LiCuAl2 (Fm-3m) by r2SCAN → volume 13.4 Å³ per atom
Cu3VTe3Se (R3m) by r2SCAN → volume 24.8 Å³ per atom
SrGa2Te4 (P4/nbm) by r²SCAN+rVV10 → formation energy -0.88 eV per atom
TaNbC (P3m1) by anisotropic Eliashberg theory in r²SCAN → superconducting temperature by anisotropic Eliashberg theory in r2SCAN 0.0 K
Fe4SnSe9 (P-1) by HSE06 → calculated least direct gap 1.36 eV
B7AsP6 (R3m) by HSE06 → calculated band gap 1.36 eV
KXe34Cl (P-6m2) by HSE06 → calculated band gap 2.21 eV
ZrNbGaGe3 (C2), (10-1) surface by r2SCAN → surface energy 1.52 J/m²
Ni17Rh2O20 (P-1) by r²SCAN+U → energy above competing phases 35 meV/atom
CuBS2 (Pca21) by HSE06 → calculated band gap 3.10 eV; vs expt.: CuBS2 (I-42d): band gap = 3.61 eV (powder, UV-Vis diffuse reflectance)
Cs2La2Ti3O10 (C2/c) by r²SCAN+U+rVV10 → magnetic moment 0.00 μB per atom
Pb2ZnSeF4 (Pmn21) by r2SCAN → volume 18.9 Å³ per atom